Simulation summary

## Ga3InP3Sb (space group P3m1)
PET-OMat-S (machine-learned potential) results
lowest Γ-point phonon frequency excluding acoustic modes (imaginary reported as negative): 33.82 cm^-1

## B3GaP3Sb (space group Cm)
HSE results
volume: 15.1 Å³/atom

## HfMgPtZn (space group F-43m), at 10 GPa
HSE results
N(E) within ~0.2 eV of EF: 0.330 states/eV per atom
⟨vF⟩: 4.891 10⁵ m/s

## α-krypton(II) fluoride (space group I4/mmm), at 4 GPa
rVV10 results
lowest Γ-point phonon frequency excluding acoustic modes (imaginary reported as negative): 190.2 cm^-1

## LaAlO3 (lanthanum aluminium oxide) (space group R-3)
PET-MAD-S 1.6 (machine-learned potential) results
volume: 12.4 Å³/atom
experiment: LaAlO3 (Pm-3m): volume = 11.08 Å³/atom (diffraction)

## Al4Ni3Ru (space group Im-3m)
rMS-RPBEl results
E_f: -0.71 eV/atom

## Br2CsFSn (space group P21/m), at 1.5 GPa
DFT-LDA results
volume: 26.6 Å³/atom

## CTe2 (carbon ditelluride) (space group Pa-3)
rVV10 results
remark: without LO-TO splitting
highest phonon wavenumber at q = 0 (without LO–TO splitting): 1046 cm^-1

## B5P4Sb (space group Imm2)
DFT-LDA results
remark: doubtful
electron effective mass: 0.29 m0

## β-YPS (space group C2/m)
GLLB-SC results
calculated Eg: 8.89 eV

## Ag2YGaSe4 (space group I-4)
r²SCAN results
hole effective mass (harmonic mean over directions): 1.850 m0

## wurtz-kesterite Ag2S4SiZn
HSE results
calculated Eg: 2.99 eV
experiment: band gap = 3.28 eV (monoclinic, direct)

## NiPd2Sc3 (space group P4/mmm)
SG4 results
volume: 16.8 Å³/atom

## SrZnO2 (strontium zincate) (space group P3121)
vdW-DF-cx results
E_f: -2.34 eV/atom

## HfRu2Si2 (space group I4/mmm)
HSE results
elastic stiffness coefficient c33: 363.2 GPa
elastic stiffness coefficient c44: 79.80 GPa
Poisson's ratio from the Hill-averaged bulk and shear moduli: 0.302
polycrystalline P-wave velocity: 6.034 km s⁻¹
aggregate shear-wave velocity VS: 3.215 km s⁻¹
θD^el: 431.7 K

## AgAl6Ca (space group P4/mmm)
r²SCAN results
E_f: -0.15 eV/atom

## BaO8SrW2 (space group I-4)
HSE results
calculated Eg: 6.03 eV

## AlInN4Sc2 (space group P3m1), lattice parameters set to Sc2GaAlN4 values
GGA-PBEsol results
lowest Γ-point phonon frequency excluding acoustic modes (imaginary reported as negative): 73.70 cm^-1

## InNi2PdSb (space group P3m1), at 5 GPa
r2SCAN+rVV10 results
volume: 15.6 Å³/atom

## CN3Ta2W2 (space group P3m1)
SCAN results
N(E) within ~0.2 eV of EF: 0.238 states/eV per atom

## CdScZnZr (space group I4/mmm)
GGA-PBEsol results
E_f: -0.24 eV/atom

## Hf2VW (space group Fm-3m)
PBEsol+DMFT results
maximum dynamically screened moment of a d shell in the paramagnetic state: 2.381 Bohr magnetons
largest equal-time local magnetic moment of any d shell: 2.816 Bohr magnetons

## H5IrSr2 (space group I4mm)
MACE-MPA-0 (machine-learned potential) results
Voigt–Reuss–Hill shear modulus: 25.36 GPa
Hill Young's modulus EH: 64.77 GPa
elastic stiffness coefficient c11: 77.23 GPa
elastic stiffness coefficient c12: 33.92 GPa
elastic stiffness coefficient c13: 30.51 GPa
elastic stiffness coefficient c33: 91.98 GPa

## NiPd (space group R-3m)
GGA-PBEsol results
volume: 12.7 Å³/atom